First-principles data

Ti₃Be₅ (P4/mmm) | r2SCAN | V/N 11.5 Å3/atom
LuOF (P4/nmm) | r2SCAN | V/N 11.0 Å3/atom
CsRbPaF₇ (Cmme) | HSE06 | theoretical bandgap 6.57 eV
TlFe2CrO6 (R3) | r²SCAN+U | net magnetic moment μ 0.30 μB per atom
NbVB₃ (Cmcm) | r2SCAN | bulk modulus 293 GPa
Mn₃Ni₃As₂ (R3m) | r2SCAN | mass per unit volume 7.13 g/cm^3 | signed distance to the hull of all other phases (positive above) 80 meV atom⁻¹ | atomization energy per atom 3.98 eV per atom | density of states at the Fermi level 0.41 per eV per atom
FeAsO₄ (Cmcm) | r²SCAN+U | V/N 11.7 Å3/atom [experiment: FeAsO4 (P21/c): volume = 12.36 Å³/atom (diffraction)]
Y₂Rh₃Ir₃B (R3m) | r2SCAN | ΔHf -0.74 eV per atom